First-principles data

At the DFT (r2SCAN) level, Sn2CaGe2 (No. 164) shows a mean atomic volume of 26.3 Å3/atom.
According to DFT-PBE, Ru2LuSi2 (No. 139) has a mean atomic volume of 16.4 Å3/atom. Experimentally, it has a volume of 16.11 Å³/atom (diffraction).
According to DFT-PBEsol, GaSb-I has a mean atomic volume of 28.5 Å3/atom.
According to DFT-PBEsol, CuNb (No. 194) has a mean atomic volume of 16.0 Å3/atom.
At the DFT-PBE level, rutile GeO2 shows a mean atomic volume of 9.8 Å3/atom. Measurements on it find a volume of 9.26 Å³/atom (diffraction).
According to DFT (r2SCAN), ordered Si0.5Sn0.5 (No. 187) has a mean atomic volume of 27.1 Å3/atom.
At the EAM (force field) level, TiAgAl2 (I-4m2) shows a mean atomic volume of 17.3 Å3/atom.
According to DFT-PBEsol, K2HCl (No. 123) has a mean atomic volume of 27.4 Å3/atom.
At the PET-OMAD-S (machine-learned potential) level, alpha-ZrSi (Pnma) shows a mean atomic volume of 17.3 Å3/atom. As measured, ZrSi (Pnma) has a volume of 17.41 Å³/atom (diffraction).
At the DFT (r2SCAN) level, Ga3N2P (No. 156) shows a mean atomic volume of 14.1 Å3/atom.
At the Stillinger-Weber (force field) level, CdS (Cmc21) shows a mean atomic volume of 24.8 Å3/atom. Experimentally, CdS (F-43m) has a volume of 24.81 Å³/atom (diffraction).
At the DFT-PBEsol level, PdK2C2 (No. 164) (+0.5% uniaxial strain along [0001]) shows a mean atomic volume of 23.5 Å3/atom.
At the DFT (LDA) level, ordered Mg0.5Zn0.5O (No. 187) (+2% biaxial strain in the (0001) plane) shows a mean atomic volume of 11.0 Å3/atom.
According to PBE+D4, Ca3NSb (Pm-3m) has a mean atomic volume of 22.8 Å3/atom. Measurements on it find a volume of 22.87 Å³/atom (diffraction).
At the DFT-PBEsol level, Na2KSb (No. 225) (at 1.5 GPa) shows a mean atomic volume of 26.6 Å3/atom.
According to DFT-PBEsol, rock-salt CsI has a mean atomic volume of 55.9 Å3/atom. Experimentally, CsI (Pm-3m) has a volume of 47.62 Å³/atom (diffraction).